- NiAs-type ZrTe(11-20), t_film = 5.6 Å: PBE surface energy γ 0.83 J m⁻²
- GePb3C3Sn (P3m1), (11-20) surface, 7.9 Å film: PET-OMAD-S (machine-learned potential) surface energy γ 0.88 J m⁻²
- Ge (P43212), (001) surface, 10.5 Å film, hydrogen-capped: HSE06@PBE electron affinity (EA) 3.63 eV
- ThGe₂, thin (001)-oriented layer, t ≈ 10 Å, outermost Th atoms replaced with Zr: HSEsol vacuum work function 4.30 eV
- delta-CsPbI₃(010), t_film = 9.5 Å: PBEsol ionization energy 5.67 eV; vs measured: CsPbI3 (orthorhombic perovskite, Pnma): ionisation energy 6.25 eV (film, UPS with fitted band onset)
- WSSe (Cm), 2D slab, 2-layer: PBE+D3(BJ) cleavage energy Ecl 0.61 J m⁻²
- YCl₃ (P6₃/m): PBE (remark: doubtful: it relaxed to a cell whose proportions differ from the given one's by over 8%) cell volume per atom 25.8 Å3/atom; vs measured: YCl3 (C2/m): volume 31.05 Å³/atom (diffraction)
- C11b WSi₂(101), t_film = 5.9 Å: PBE near-Fermi-level density of states (DOS, window half-width ≈ 0.2 eV) 0.639 states/eV per atom
- Ru₂CoCuAl₂ (Cmmm): MACE-MPA-0 (machine-learned potential) K0 182 GPa
- VCoSi(010) (Pnma), t_film = 7.1 Å: LDA vacuum work function 4.95 eV
- Na₂SeO₄ (Fddd), neutral V(Na) defect, 28-site supercell: PBE mean outward displacement of first-shell atoms from the defect site 0.130 angstrom, maximum displacement of a host atom from its unrelaxed position 0.220 angstrom
- TiNbO₄(010) (Cmmm), t_film = 10.2 Å: MACE-MPA-0 (machine-learned potential) surface energy γ 0.54 J m⁻²